r2SCAN meta-GGA gives SrCd3C4O12 [R32] a calculated band gap of 3.8 eV. HSE06 hybrid DFT gives C8H18ClLiN2O4 [Fdd2] a calculated band gap of 6.2 eV. HSE06 hybrid DFT gives U2KCs2Si4O14 [P2/m] a calculated band gap of 2.8 eV. HSE06 hybrid DFT gives Tl2SeI2Br4 [I4/m] a calculated band gap of 2.0 eV. r2SCAN meta-GGA gives Ca2IrSi2 [C2/m] a calculated band gap of 0.0 eV. HSE06 hybrid DFT gives CdMg2Cs3F9 [P-3m1] a calculated band gap of 7.4 eV. HSE06 hybrid DFT gives FeK3Cl5 [I422] a calculated band gap of 3.7 eV. r²SCAN+U gives Cu2Ho2O5 [Pna21] (remark: 4f levels left out) a calculated band gap of 2.1 eV. HSE06 hybrid DFT predicts that Zn2LiF5 [Cmcm] has a calculated band gap of 6.6 eV. r2SCAN meta-GGA predicts that AgRhY [P63/mmc] has a calculated band gap of 0.0 eV. r2SCAN meta-GGA gives Hf2Sc2O7 [C2/m] a calculated band gap of 5.0 eV. HSE06 hybrid DFT predicts that C10H14CuO4 [P21/c] has a calculated band gap of 3.7 eV. HSE06 hybrid DFT gives CuAgF3 [P63/mmc] a calculated band gap of 2.8 eV. HSE06 hybrid DFT predicts that Mg2SbH [P21/m] has a calculated band gap of 2.2 eV. HSE06 hybrid DFT predicts that K3MoP2O8 [P-3m1] has a calculated band gap of 3.6 eV. HSE06 hybrid DFT predicts that LaBaLiTeO6 [F-43m] has a calculated band gap of 5.3 eV. HSE06 hybrid DFT gives SmPoCl [P4/nmm] (remark: 4f levels left out) a calculated band gap of 0.8 eV. HSE06 hybrid DFT gives Ni5CaGe3 [P4/mbm] a calculated band gap of 0.0 eV. HSE06 hybrid DFT predicts that Cd2ZrF8·6H2O [C2/c] has a calculated band gap of 6.7 eV. r2SCAN meta-GGA gives Cu5Sr2F14 [C2/c] a calculated band gap of 1.2 eV. HSE06 hybrid DFT gives Hg3TlSb2Br3 [Pbcm] a calculated band gap of 1.6 eV. When VScO4 (I41/amd) is measured, the optical gap is 3.49 eV (77 K, lowest band of the luminescence excitation spectrum). HSE06 hybrid DFT gives zircon VScO4 a calculated band gap of 4.2 eV. r2SCAN meta-GGA predicts that RuVSrAs2 [I-4m2] has a calculated band gap of 0.0 eV. HSE06 hybrid DFT predicts that PdYAs [Pnma] has a calculated band gap of 0.0 eV. r2SCAN meta-GGA predicts that GdSrBaSbO6 [P-1] has a calculated band gap of 4.6 eV. HSE06 hybrid DFT predicts that C16H15N2O3P [P-1] has a calculated band gap of 3.7 eV. r2SCAN meta-GGA gives Ga4CuCa5 [P4/mmm] a calculated band gap of 0.0 eV. HSE06 hybrid DFT predicts that AmFeCuBaO5 [P4mm] has a calculated band gap of 1.9 eV. r2SCAN meta-GGA predicts that ZnRhNd [Pnma] (remark: 4f levels left out) has a calculated band gap of 0.0 eV. r2SCAN meta-GGA gives Pu2LaLiN4 [Cmcm] a calculated band gap of 0.0 eV. HSE06 hybrid DFT predicts that LiBaAlAs2 [C2/m] has a calculated band gap of 1.3 eV. HSE06 hybrid DFT gives TaSr2Na3S6 [C2/m] a calculated band gap of 2.5 eV.